DFT results

## YSc3InN5 in Cm
PBEsol results
shortest center-to-vertex distance in the In coordination polyhedron: 2.259 Å
largest In–ligand distance in the first coordination shell: 2.380 Å

## perovskite BaZrS3 in Pnma, -1.5% biaxial strain in the (010) plane
PBEsol results
a-axis length: 6.976 Å
cell parameter along the b axis: 10.05 Å
length of lattice vector c: 6.846 Å
crystal density: 4.495 g/cc
average nearest-neighbor distance: 2.633 Å
shortest center-to-vertex distance in the Ba coordination polyhedron: 3.121 Å
measured: BaZrS3 (Pnma): a = 7.061, b = 9.977, c = 7.014 Å (powder XRD, on the paper's own axes)

## KH2PO3Te in Cm, +2.4% uniaxial strain along [010], other dimensions held
r2SCAN results
average electron effective mass: 0.65 m₀

## InGaTe2, nanosheet
r2SCAN+SOC results
remark: doubtful
CBM depth below vacuum: 3.82 eV

## ThCr2Si2-type LaPd2As2
SevenNet-0 (machine-learned potential) results
cell volume per atom: 20.0 Å³ per atom

## Fe2Pt3Co3 in P-4m2
PBE results
heat of formation: -0.13 eV/atom

## InGaN2 in P3m1, at a pressure of 9 GPa
PET-OMAD-S (machine-learned potential) results
remark: without LO-TO splitting
highest-frequency Γ mode without LO–TO splitting: 690 1/cm

## Tl2AgTiF6 in Fm-3m, +0.5% biaxial strain in the (001) plane
PBE results
calculated VBM–CBM gap: 0.00 eV

## HfTiZr2O8 in P-42m, -1% uniaxial strain along [001]
PBEsol results
a-axis length: 5.059 Å
length of lattice vector c: 4.976 Å
crystal density: 6.999 g/cc
average nearest-neighbor distance: 1.978 Å
shortest center-to-vertex distance in the Hf coordination polyhedron: 2.053 Å
largest Hf–ligand distance in the first coordination shell: 2.334 Å

## Na2TaNbO6 in R3, under uniaxial strain of -0.5% in the [0001] direction
PBE results
mean transverse normal strain: 0.116 %

## Ba2TiSnO6 in P4/mmm
SCAN results
direction-averaged hole mass mh (harmonic mean): 1.163 m₀

## In3Ga3P5As in P3m1
GFN1-xTB (tight binding) results
G_VRH: 25.74 GPa
E_Hill: 68.49 GPa
elastic stiffness c11: 103.0 GPa
elastic stiffness c12: 49.34 GPa
elastic stiffness c13: 42.88 GPa
elastic stiffness c33: 131.4 GPa

## In2GaAlO6 in R3, at a pressure of 8 GPa
RPBE results
calculated VBM–CBM gap: 2.59 eV

## TaNbP2 in Pmm2, ordered Pmm2 structure with 25% unlike-atom pairs
PBE results
heat of formation: -1.01 eV/atom

## Ag5PS4Cl2 in Amm2, +1.12% shear strain between [001] and [100]
PBE results
calculated smallest direct gap: 1.707 eV

## ScCu2GaO4 in P-3m1
LDA results
average electron effective mass: 0.46 m₀

## Mg2SnGeO6 in R3
r2SCAN+D3(BJ) results
direction-averaged hole mass mh (harmonic mean): 1.905 m₀

## BaCdAsF in P4/nmm, under uniaxial strain of +3% in the [001] direction
PBE0@PBE results
calculated smallest direct gap: 2.493 eV

## YSi3 in Pm-3m, at a pressure of 10 GPa
PBEsol results
remark: without LO-TO splitting
highest-frequency Γ mode without LO–TO splitting: 346 1/cm

## Ga4Te2SeS, sheet, -2% uniaxial strain along a shortest lattice vector
PBE results
remark: doubtful
CBM depth below vacuum: 3.83 eV

## theta-Al2O3 in C2/m
PBE results
average electron effective mass: 0.37 m₀

## CuAu-ordered InGaP2 in P-4m2
GW (G0W0@LDA) results
calculated smallest direct gap: 1.315 eV
measured: Ga0.5In0.5P (alloy, F-43m): band gap 1.9 eV (298 K, direct, random alloy (disordered Ga/In))

## simple cubic Sb
r2SCAN results
cell volume per atom: 29.5 Å³ per atom
measured: volume 31.55 Å³/atom (diffraction)

## Co2NiCu2 in R3m
MACE-MPA-0 (machine-learned potential) results
remark: without LO-TO splitting
highest-frequency Γ mode without LO–TO splitting: 251 1/cm